Within r²SCAN, FeGa₂S₄ (space group I-4, no. 82) is found to have a ΔHf of -0.74 eV atom⁻¹.

the Cs₆Pb₅GaBr₁₈ (11-1) surface (space group P-1, no. 2) was studied in r2SCAN+rVV10, where its surface formation energy equals 0.21 J/m².

Within r²SCAN, WMoO6 (space group P-6) is found to have a G-modulus of 30 GPa and a Young's modulus of 74 GPa.

Experimentally, NiS (P63/mmc) has a volume of 13.60 Å³/atom (diffraction). α-NiS (space group P6₃/mmc, no. 194) was studied in r²SCAN, where its average volume per atom equals 14.0 Å^3/atom.